formula  symmetry  system  theory  remark  average volume per atom [Å^3/atom]  experiment
monoclinic SnSi₅C₆  C2  -  PBEsol  -  11  -
tetragonal YB₄  P4/mbm  -  r2SCAN  -  10  volume = 10.16 Å³/atom (diffraction)
dolomite-type SrB₂SnO₆  -  -  SevenNet-l3i5 (machine-learned potential)  -  12  volume = 11.82 Å³/atom (diffraction)
cubic RuO₄  -  -2.4% biaxial strain parallel to (111)  rev-vdW-DF2  -  15  -
orthorhombic TlCr₃B₄  Pmmm  -  r2SCAN  doubtful  11  -
rhombohedral Co₃PtSi₄  R3  -  GFN1-xTB (tight binding)  -  13  -
orthorhombic TaSi  Cmmm  -  PBE  -  16  -
orthorhombic V₂Fe₂CoO₈  Cmce  -  PBE+U  -  12  -
HfO2  P42/nmc  -  SevenNet-0 (machine-learned potential)  -  11  HfO2 (P21/c): volume = 11.53 Å³/atom (diffraction)
trigonal Zn₂CdMgO₄  P3m1  +1.5% biaxial strain parallel to (11-20)  PBE  -  14  -
monoclinic Sc₃Y₂N₅  C2/m  -  PBEsol  -  12  -
trigonal BiBe₂Cl  P3m1  -  RPBE+D3  -  21  -
trigonal Mo₂Se₃Te  P3m1  -  PBE+D3(BJ)  -  21  -
monoclinic LiInO  C2/m  -  SevenNet-0 (machine-learned potential)  -  17  -
hexagonal MoVN₂  P6₃/mmc  +1.6% biaxial strain parallel to (0001)  MACE-MPA-0 (machine-learned potential)  -  10  -
orthorhombic PdRbCsIBr₅  Imm2  -  r2SCAN  -  35  -
cubic CoFe₇  Im-3m  uniaxial strain ∥ [110]: -3%  MEAM (force field)  -  12  -
CaCu5-type Ni₅La  -  -  MACE-MPA-0 (machine-learned potential)  -  14  volume = 14.42 Å³/atom (diffraction)
Al3As2Sb  P3m1  -  LDA  -  24  -
trigonal Hg₂SSe  P3m1  -  WC  -  28  -
tetragonal VZrN₂  P4/mmm  -  LDA  doubtful  10  -
trigonal InAg  P3m1  +1.6% biaxial strain parallel to (0001)  MACE-MPA-0 (machine-learned potential)  -  22  -
BaSe3  P-421m  +1.5% biaxial strain in the (001) plane  PBEsol  -  27  unstrained BaSe3 (P-421m): volume = 28.15 Å³/atom (diffraction)
tetragonal Ti₂SrBaO₆  P4/mmm  -  PET-OMat-S (machine-learned potential)  -  13  -